According to r2SCAN, K(ClO3)(O2) (Cm, #8) has a ΔHf of -0.31 eV/atom. According to r2SCAN+U, FePtF5 (P-1, #2) has a largest local moment of 4.05 μ_B, a saturation magnetic polarisation Js of 0.00 T and an energetic preference for ferromagnetism over the lowest-lying alternative ordering of -53 meV per magnetic atom. At the r2SCAN level, Be5CN2 (P6_3mc, #186) shows a modulus of rigidity of 167 GPa and a Young's modulus of 396 GPa. According to PBEsol, PbSn3 (P-6m2, #187) has a ΔHf of 0.11 eV/atom. Experiment gives CaB2O4 (Pccn) a volume of 10.35 Å³/atom (diffraction). According to r2SCAN, calcium metaborate (Ima2, #46) has a volume of 9.0 Å³/atom. According to r2SCAN, NaAg2TaS4 (P-42m, #111) has a volume of 32.0 Å³/atom. At the r2SCAN level, RbCrH4 (P-62m, #189) shows a volume of 13.5 Å³/atom. According to r2SCAN, RbAgTa2O6 (Fm-3m, #225) has a crystal density of 8.48 g/cm3 and an E_coh of 6.18 eV/atom. At the r2SCAN level, Cs2NaMoF6 (P-6m2, #187) shows a largest local moment of 1.22 μ_B, a saturation magnetic polarisation Js of 0.00 T and an energetic preference for ferromagnetism over the lowest-lying alternative ordering of -185 meV per magnetic atom. At the vdW-DF3-opt2 level, LiDyS2 (P-3m1, #164) shows a volume of 20.2 Å³/atom. As measured, Sr(N3)2 (Fddd) has a density of 2.73 g/cm³. At the r2SCAN+rVV10 level, strontium azide (Fddd, #70) shows a crystal density of 2.80 g/cm3, a signed distance to the hull of all other phases (positive above) of 35 meV per atom and an E_coh of 4.68 eV/atom. At the DD-RSH-CAM with spin-orbit coupling level, Sr3CdBr8 (R-3m) shows a calculated band gap of 5.37 eV. At the r2SCAN level, Fe2AlB2 (P4/mbm, #127) shows a ΔHf of -0.30 eV/atom. According to r2SCAN+U, Rb2CoF4 (I4/mmm) has a crystal density of 4.33 g/cm3 and a signed distance to the hull of all other phases (positive above) of -10 meV per atom. According to r2SCAN, Mg3Fe3Ti2O12 (P1, #1) has a net magnetization of 0.60 μB/atom. At the r2SCAN level, PbSnF6 (R-3, #148) shows a crystal density of 6.78 g/cm3, a signed distance to the hull of all other phases (positive above) of -34 meV per atom and an E_coh of 4.10 eV/atom. According to r2SCAN+U, molybdenum(VI) oxide-II (P2_1/m, #11) has a net magnetization of 0.00 μB/atom. According to PBE, Pb2O(SeO4) (C2/m) has a crystal density of 6.76 g/cm3, a signed distance to the hull of all other phases (positive above) of -14 meV per atom and an E_coh of 4.02 eV/atom. According to r2SCAN+rVV10, Na2GdCl5 (Pnma) has a ΔHf of -2.41 eV/atom. At the r2SCAN level, O3-NaTiO2 (remark: the magnetic order is undecided) shows a net magnetization of 0.00 μB/atom. According to r2SCAN, MgRhPb (Pnma, #62) has a volume of 19.1 Å³/atom. According to r2SCAN+U, NaCuNiF6 (P4_2/m, #84) has a calculated minimum vertical gap between the valence and conduction bands of 0.84 eV. At the r2SCAN+rVV10 level, Rb2MgPdF6 (I4/mmm, #139) shows a volume of 15.1 Å³/atom. According to r2SCAN+U, FeTcF7 (P-1) has a largest local moment of 4.07 μ_B, a saturation magnetic polarisation Js of 0.00 T and an energetic preference for ferromagnetism over the lowest-lying alternative ordering of -84.2 meV per magnetic atom.